calcium niobium tin oxide Ca₂NbSnO₆ [Pmm2] by WC -> density of states within about 0.2 eV of the Fermi energy 0.216 states/eV per atom
GaGe [P63/mmc] by GGA-PBEsol -> density of states within about 0.2 eV of the Fermi energy 0.455 states/eV per atom, average v_F 11.41 10⁵ m/s
tin zinc selenide Sn₅ZnSe₆ [R3] by GGA-PBE -> density 4.748 g/cm^3, mean NN distance 2.707 Å, lattice parameter along the a axis 8.607 Å, c-axis lattice parameter 18.53 Å, average distance from the Sn site to its 4 nearest neighbors 2.936 Å
La3FeAl2O9 [P4/mmm], +3% uniaxial strain along [001] by GGA-PBE (remark: doubtful) -> highest spin moment of any atom 3.020 μB, E_strain 4.785 meV atom⁻¹
Ti [Fm3̄m] by GGA-PBE -> cell volume per atom 17.3 A^3/atom; vs observed: Ti (P63/mmc): volume = 17.64 Å³/atom (diffraction)
InAlPAs [R3m], -1% biaxial strain in the (0001) plane by GFN1-xTB (tight binding) (remark: without LO-TO splitting) -> ω_max(Γ) 397 cm^-1
Li6CS [P-6m2] by GGA-PBEsol -> density of states within about 0.2 eV of the Fermi energy 0.108 states/eV per atom
tin germanide SnGe [Pmma], under +0.75% shear between [100] and [010] by PBE+D3(BJ) (remark: doubtful) -> density of states within about 0.2 eV of the Fermi energy 0.099 states/eV per atom
sodium gallium telluride NaGaTe₂ [I4/mcm] by GGA-PBEsol -> cell volume per atom 27.6 A^3/atom
PbZnSe2 [R-3m], on the lattice of PbZnS2 by PBE+SOC -> density of states within about 0.2 eV of the Fermi energy 0.052 states/eV per atom
antiperovskite Sr3PbO [Pm-3m] by CHGNet 0.3.0 (machine-learned potential) -> compression modulus 51 GPa
zirconium oxide ZrO₂ [P4₂/nmc], -1.5% [110] uniaxial strain by rigid-ion Morse (force field) (remark: doubtful) -> E_strain 5.043 meV atom⁻¹, stress along the uniaxial loading direction (positive for tension) -9.835 GPa
tantalum tungsten silicide TaW₃Si₈ [Pmmm] by SevenNet-l3i5 (machine-learned potential) -> compression modulus 213 GPa
Al3NAsSb [P3m1], on the lattice of Ga3NAsSb by r2SCAN meta-GGA -> density of states within about 0.4 eV of the Fermi energy 0.114 states/eV per atom
tungsten molybdenum sulfide WMoS₄ [P2₁/m] by PBE+D3(BJ) (remark: doubtful: the average over energy may be far from the value at the Fermi level itself, and can even change the other way) -> density of states within about 0.4 eV of the Fermi energy 0.308 states/eV per atom
KPb₂PCl₂ [P6̄m2], P = 6 GPa by PET-MAD-S 1.6 (machine-learned potential) (remark: without LO-TO splitting) -> ω_max(Γ) 269 cm^-1